r2SCAN meta-GGA run on CaSrF₂ (space group R3̄m, rhombohedral) finished: volume = 23 Å³ per atom
DFT (PBEsol) run on Nb₉Ta₂ (space group C2/m, monoclinic) finished: lowest Γ-point phonon frequency excluding acoustic modes (imaginary reported as negative) = 86.17 1/cm
r2SCAN+SOC run on MgZrO3 (space group R-3), (11-20) surface, 8.0 Å film finished: conduction band minimum below the vacuum level = 2.5 eV
DFT (PBEsol) run on Zn₃Sr (space group Pmmn, orthorhombic), (100) face, 8.6 Å film finished: electron work function = 3.5 eV
DFT (PBEsol) run on Zn₄Ag (space group Immm, orthorhombic), (001) face, 13.6 Å film finished: surface formation energy = 1.3 J/m^2
r2SCAN meta-GGA run on IrRh (space group Pmmn), (110) surface, 11.0 Å film finished: electronic density of states near the Fermi level (within about 0.2 eV) = 1.216 states/eV per atom
TASK run on Ga₅P₃As₂ (space group Imm2, orthorhombic), (100) face, 7.8 Å film finished: calculated E_gap = 2.0 eV [measured: bulk GaAs0.4P0.6 (alloy, F-43m): band gap = 2.1 eV (300 K)]
DFT (PBEsol) run on TaWVC₃ (space group P3m1, trigonal), (112̄0) face, 7.6 Å film finished: electron work function = 4.4 eV
PET-OMat-S (machine-learned potential) run on Hf5IrGa2 (space group Fmmm), neutral Ir-on-Ga antisite, 32-atom cell, from the pure elements finished: defect formation energy = -0.9 eV
r2SCAN meta-GGA run on Al₂SrGe₂O₈ (space group P3̄, trigonal), germanium-site gallium (GaGe), 12.5% Ga finished: net spin magnetic moment per cell = 1 Bohr magnetons, max. atomic spin moment ms = 0.651 Bohr magnetons
HSE06 hybrid DFT run on KZrF5 (space group Immm), (001) surface, 9.1 Å film finished: mean nearest-neighbour (NN) spacing = 2.068 angstrom, slab thickness between the outermost nuclei = 8.627 angstrom, separation of the closest pair of atoms = 1.916 angstrom
HSE06+D3 run on InSe₃ (space group P1, triclinic), 2D slab, 2 layers finished: calculated E_gap = 1.6 eV
optB88-vdW run on RuWV₄ (space group Cmmm, orthorhombic) finished: electronic density of states near the Fermi level (within about 0.2 eV) = 0.529 states/eV per atom
DFT-LDA run on NiPt₂Y₃ (space group P2₁/m, monoclinic), yttrium-site strontium (SrY) (next to 1 Ni and 6 Pt), 1 in 12 finished: electronic density of states near the Fermi level (within about 0.4 eV) = 0.640 states/eV per atom
r2SCAN meta-GGA run on InAu₂La₃Mg₃ (space group P31m, trigonal), magnesium-site zinc (ZnMg), 1 in 9 finished: unit cell dimension a = 7.728 angstrom, lattice parameter c = 4.539 angstrom, mean dopant–neighbour distance over the 12 closest atoms = 3.277 angstrom, ΔV_atom/V_atom = -1.024 %
r2SCAN meta-GGA run on beta-Co₂P₂O₇ finished: formation energy per atom = -2.0 eV atom⁻¹
HSE06 hybrid DFT run on SnGe₈C (space group Cm, monoclinic) finished: electronic density of states near the Fermi level (within about 0.4 eV) = 0.065 states/eV per atom
HSE06+D3(BJ) run on Zr2Sn2S7Se (space group P3m1) finished: calculated widest band gap in the vicinity of the Fermi level = 1.425 eV, calculated energy gap between occupied and unoccupied states = 1.425 eV
r2SCAN meta-GGA run on orthorhombic SnSrO₃ (space group Pnma, orthorhombic), tin-site chromium (CrSn), 1 in 8 finished: unit cell dimension a = 5.685 angstrom, lattice parameter b = 8.036 angstrom, lattice parameter c = 5.695 angstrom, mean dopant–neighbour distance over the 6 closest atoms = 1.955 angstrom, ΔV_atom/V_atom = -1.870 %
SevenNet-0 (machine-learned potential) run on Au₃BaSi (space group I4mm, tetragonal), neutral barium interstitial (Baᵢ), 25-atom cell, from the pure elements finished: defect formation energy = 1.6 eV
HSE06 hybrid DFT run on Zn₃MgS₂Te₂ (space group P3m1, trigonal), magnesium-site gallium (GaMg) (next to 3 S and 1 Te), 1 in 6 finished: calculated widest band gap in the vicinity of the Fermi level = 0.694 eV, calculated energy gap between occupied and unoccupied states = 0.000 eV
HISS run on Ni₂Ir₅Fe₂ (space group C2/m, monoclinic), (110) face, 10.6 Å film (remark: not the ground state) finished: total magnetic moment per atom = 1.2 Bohr magnetons per atom
r2SCAN meta-GGA run on GaLiS₂ (space group I4̄2d, tetragonal) finished: formation energy per atom = -1.2 eV atom⁻¹
DFT (PBEsol) run on Al₃CuAu₂Hf₃ (space group P6̄2m, hexagonal) finished: stiffness matrix element C33 = 193.1 GPa, stiffness matrix element C44 = 102.6 GPa, νH = 0.295, polycrystalline longitudinal elastic wave velocity vl = 4.595 km/s, transverse acoustic velocity vT in polycrystalline form = 2.475 km/s, ΘD (elastic) = 318.3 K